{"compound": "Li2SnWO6", "space_group": "R3", "system": "Cd substituting for Li (site 1 of 2), 1 in 8", "method": "DFT-r2SCAN", "lattice constant a [Å]": 5.200, "lattice constant c [Å]": 13.77, "mean distance from the doped site to its 3 nearest neighbours [Å]": 2.151, "change in volume per atom [%]": 3.296}
{"compound": "YAuPb", "space_group": "F-43m", "system": "(110) surface, 7.1 Å film", "method": "DFT-PBE", "surface energy [J/m²]": 1.0}
{"compound": "Cr3Mo3Si2", "space_group": "R32", "method": "DFT-PBE", "energy of formation [eV per atom]": -0.3}
{"compound": "Cu3Al", "space_group": "P21/m", "system": "Zn substituting for Al, 25% Zn", "method": "DFT-PBE", "density of states within about 0.4 eV of the Fermi level [states/eV per atom]": 0.257}
{"compound": "cubic SnBaO3", "space_group": "Pm-3m", "system": "Sr incorporated on the Ba sublattice, site fraction 1/7", "method": "DFT-PBEsol", "lattice constant a [Å]": 4.116, "mean distance from the doped site to its 12 nearest neighbours [Å]": 2.878, "change in volume per atom [%]": -0.632}
{"compound": "B2 RuAl", "space_group": "Pm-3m", "method": "PET-OMat-S (machine-learned potential)", "volume [Å³ per atom]": 14, "lab value": "volume 13.39 Å³/atom (diffraction)"}
{"compound": "tungsten titanium carbide (WTiC2)", "space_group": "R-3m", "method": "DFT-PBEsol", "volume [Å³ per atom]": 10}
{"compound": "rutile HfO2", "system": "(001) facet, t_film = 8.1 Å", "method": "SevenNet-0 (machine-learned potential)", "surface energy [J/m²]": 1.9}